Q: What does PET-OMAD-S (machine-learned potential) give for Bi2Sb2P3Cl3 (space group #8)?
A: The lowest zone-center optical phonon frequency (negative if imaginary) is -25.94 cm^-1.

Q: What does DFT (LDA) give for BiYCaBaO6 (space group #216) (in the BaCaYSbO6 lattice)?
A: The calculated energy band gap is 2.7 eV.

Q: What does GLLB-SC give for AlN ((0001)-plane biaxial strain: +2%, cell clamped out of plane)?
A: The calculated energy band gap is 5.7 eV.
Experimentally, unstrained AlN (wurtzite, P63mc) has a band gap of 6.1 eV (0 K).

Task: estimate the HSE06@PBE result for AlTlF4 (space group #140) ((110)-plane biaxial strain: +1.5%, cell clamped out of plane).
Answer: calculated minimum direct band gap 5.378 eV

Q: What does PET-MAD-S 1.6 (machine-learned potential) give for ordered RuP0.5As0.5 (space group #26)?
A: The cell volume per atom is 14 Å^3/atom.

Task: estimate the DFT-HSE06 result for wurtzite BP (space group P63mc).
Answer: calculated energy band gap 1.9 eV
When BP (F-43m) is measured, the band gap is 2.1 eV.

Q: What does vdW-DF give for Li2H2SbCl (space group #6) (remark: doubtful: it includes the strain energy of another functional's geometry)?
A: The E_f is -0.7 eV/atom.

Task: estimate the DFT-r2SCAN result for Bi2MnTe4 (space group #166).
Answer: magnetic moment 0.7 μ_B/atom

Task: estimate the DFT-PBE result for Ba2KPCl2 (space group #187).
Answer: ρ_calc 3.256 g/cm^3, mean nearest-neighbour (NN) spacing 3.210 Å, unit cell dimension a 4.499 Å, cell length c 12.09 Å and ⟨dNN⟩ (K site, 6-fold coordination) 3.251 Å

Q: What does DFT-PBE give for In2Ga3AsN4 (space group P1) (remark: doubtful: the gap is so narrow that the bands may be inverted)?
A: The electron band mass is 0.04 m_0.

Task: estimate the HSE06@PBE result for Zn4S3O (space group #8) (-1.2% (010) biaxial strain).
Answer: calculated energy band gap 1.9 eV

Task: estimate the DFT-PBE result for ordered K3Ta0.5Nb0.5O8 (space group #5) (remark: doubtful).
Answer: hole effective mass (harmonic mean over directions) 4.342 m_0

Q: What does DFT-r2SCAN give for alpha-PbO2-type GeO2 (space group #60) (remark: doubtful: it includes the strain energy of another functional's geometry)?
A: The E_f is -1.8 eV/atom.
When GeO2 (phase not stated) is measured, the formation enthalpy is -580 kJ/mol (298 K).

Q: What does DFT (LDA) give for Sn3CdS2Se2 (space group #166) (-1% (0001) biaxial strain)?
A: The lattice strain Δd/d0 of the (0001) planes is 1.205 %.

Q: What does LAK give for GaAg (space group #221) (in the IrGa lattice)?
A: The density of states within about 0.2 eV of the Fermi energy is 0.304 states/eV per atom and the average vF is 10.67 10⁵ m/s.

Task: estimate the DFT-PBE result for GaN (space group #225) (in the ScN lattice) (remark: doubtful).
Answer: density of states within about 0.2 eV of the Fermi energy 0.130 states/eV per atom